Computed values

Zn5S2Te3 (I-4m2) | r2SCAN | min. optical phonon freq. at Γ (imag. as negative): 46.18 1/cm | average lattice thermal conductivity at 300 K: 8.774 W/m-K | κ_L perpendicular to c at 300 K: 10.20 W/m-K | orientation-averaged phonon thermal conductivity at 300 K for isotopically pure material: 9.023 W/m-K
RhRu (Pmma) | r2SCAN | density of states within about 0.2 eV of the Fermi energy: 1.099 states/eV per atom | ⟨v_F⟩: 4.195 10⁵ m/s | unscreened plasma energy averaged over polarisation directions: 7.489 eV | (ρλ)_avg over directions: 4.856 10⁻¹⁶ Ω m²
ZnBeTeS (Pm) | HISS+SOC | calculated electronic band gap: 2.2 eV
TaNiF6 (Fm-3m) | vdW-DF-cx | net magnetization: 0.2 Bohr magnetons per atom
Rb3KPo2 (P-4m2) | PET-MAD-S 1.6 (machine-learned potential) | cell volume per atom: 53 Å3/atom
Ag3LiPd2Y6 (I4mm) | LDA (remark: doubtful: it includes the strain energy of another functional's geometry) | mixing energy relative to Y3PdAg2 and Y3PdLi2 in the P4/mmm structure: -15.11 meV/atom
InSe (R-3m) | PBEsol+D3 (remark: without LO-TO splitting) | ω_max(Γ): 230 1/cm [lab value: InSe (gamma (layered), R3m): highest zone-centre phonon = 227 cm⁻¹ (Raman)]
Be2CdZn2S5 (R3m), at 16 GPa | mBEEF | cell volume per atom: 16 Å3/atom
Cr2NbC2 (R-3m) | HSE06 (remark: without LO-TO splitting) | ω_max(Γ): 624 1/cm
TlCoCl3 (P63/mmc), -2.4% biaxial strain in the (10-10) plane | PBEsol+SOC | net magnetization: 0.6 Bohr magnetons per atom
Al2Cu2SO3 (Cm) | HSE06 | calculated minimum direct band gap: 1.360 eV
Al2LaSi2 (P-3m1) | HSE06 | cell volume per atom: 22 Å3/atom
A15 PtV3, biaxial ε_∥ = +1.6%, (001) plane | HSE06 (remark: without LO-TO splitting) | ω_max(Γ): 289 1/cm
Sn3TaS4Se4 (P3m1) | r²SCAN+D3(BJ) | min. optical phonon freq. at Γ (imag. as negative): -105.8 1/cm
SnH4 (C2/c) | r²SCAN+D3(BJ) | min. optical phonon freq. at Γ (imag. as negative): 24.78 1/cm
SnMoS4 (I-4) | r2SCAN | E_f: -0.4 eV/atom